First-principles data

InV2O5 in Cmcm
functional: r²SCAN
remark: the magnetic order is undecided
maximum on-site magnetic moment: 1.14 μ_B
μ<sub>0M</sub>: 0.36 T
magnitude of the spin polarisation of the Fermi-level density of states: 100 %
E(lowest non-FM order) − E(FM): 3 meV per magnetic atom

MgMnO<sub>4</sub> in #63
functional: r2SCAN+U
maximum on-site magnetic moment: 0.96 μ_B
μ<sub>0M</sub>: 0.16 T
magnitude of the spin polarisation of the Fermi-level density of states: 100 %
E(lowest non-FM order) − E(FM): 15 meV per magnetic atom

Sr<sub>4</sub>Mo<sub>3</sub>O<sub>10</sub> in #139
functional: r2SCAN+rVV10
maximum on-site magnetic moment: 0.83 μ_B
μ<sub>0M</sub>: 0.00 T
magnitude of the spin polarisation of the Fermi-level density of states: 0.00 %

spinel magnesium chromite
functional: r2SCAN+U
maximum on-site magnetic moment: 2.44 μ_B
μ<sub>0M</sub>: 0.00 T
E(lowest non-FM order) − E(FM): -26 meV per magnetic atom
experimental value: ordered moment 2.2 μB (spinel, for Cr)